With HSE12, we obtain for the (001) facet of monoclinic NiCu2Sn4 (space group C2/m) (thickness t = 15.4 Å) an electronic density of states near the Fermi level (within about 0.2 eV) of 0.289 states/eV per atom. Calculations on BaMgAu2 (space group R-3m) with r²SCAN yield a heat of formation of -0.71 eV/atom. With LDA, we obtain for Re substituting for W in WAlO4 (space group C2/m) (1 in 6) a total magnetization of the cell of 1 μB and a max. atomic spin moment ms of 0.543 μB. Calculations on a neutral La-on-Zr antisite (LaZr) in monoclinic LaZr2CrN4 (space group P21/m) (32 atoms per supercell, pure elements as reference) with HSE06 (remark: doubtful: it includes the strain energy of another functional's geometry) yield an E_form of -0.20 eV. Calculations on a neutral Ba vacancy (12-fold site) in Ba3Er2O5Cl2 (space group I4/mmm) (24-atom cell) with PBEsol yield a calculated energy gap between occupied and unoccupied states of 0.000 eV. With BEEF-vdW, we obtain for spinel GeCu2O4 (space group I41/amd) a max. atomic spin moment ms of 0.581 μB. As measured, it has an ordered moment of 0.89 μB (for Cu, 2 K, neutron powder diffraction). With PBEsol, we obtain for the (110) facet of cubic Ta2MnFe (space group Fm-3m) (thickness t = 4.3 Å) a surface formation energy of 2.71 J m⁻². With r²SCAN, we obtain for the (010) facet of orthorhombic La5AuSn2 (space group Pbam) (thickness t = 12.8 Å) a mean NN distance of 3.127 angstrom, a film thickness (nucleus to nucleus) of 11.69 angstrom and a minimum interatomic distance of 2.969 angstrom. With r2SCAN+SOC, we obtain for P substituting for C (next to 6 Ta) in Zr2Ta2MoC5 (space group C2/m) (1 in 15) (remark: doubtful: it includes the strain energy of another functional's geometry) an energy of substitution of 1.44 eV. With LDA, we obtain for B2 cesium hydride (remark: doubtful: it includes the strain energy of another functional's geometry) a heat of formation of -0.28 eV/atom. Experimentally, CsH (NaCl type, Fm-3m) has a formation enthalpy of -49.9 kJ/mol (298 K). With MACE-MPA-0 (machine-learned potential), we obtain for a substitutional Mn impurity at the Zn site (MnZn) in chalcopyrite zinc silicon arsenide (site fraction 1/10) an energy of substitution of 0.72 eV. Calculations on the (10-10) facet of hexagonal Hf3Au2CuAl3 (space group P-62m) (thickness t = 5.8 Å) with HSE06 yield an electronic density of states near the Fermi level (within about 0.2 eV) of 0.671 states/eV per atom. Calculations on a substitutional Zr impurity at the Ti site (ZrTi) (3-fold site) in hexagonal Ti2MoC2Si (space group P63mc) (site fraction 1/16) with r²SCAN yield an electronic density of states near the Fermi level (within about 0.4 eV) of 0.336 states/eV per atom. With r²SCAN, we obtain for tetragonal SnGe11 (space group P-4m2) an a of 4.070 angstrom and a c-axis lattice parameter of 17.23 angstrom. Calculations on the (11-20) facet of hexagonal lithium peroxide (space group P-6m2) (thickness t = 4.7 Å) with HSE12 yield a calculated smallest direct gap of 3.917 eV. Experiment gives bulk LiO (P63/mmc) an optical gap of 3.0 eV (powder, 295 K, UV/Vis diffuse reflectance). Calculations on a neutral Sc vacancy (VSc) (6-fold site) in monoclinic Sc2CoSi2 (space group C2/m) (30-atom simulation cell) with r²SCAN yield an average displacement of first-nearest-neighbor atoms away from the defect site of -0.011 angstrom and a maximum atomic displacement in the host lattice of 0.167 angstrom.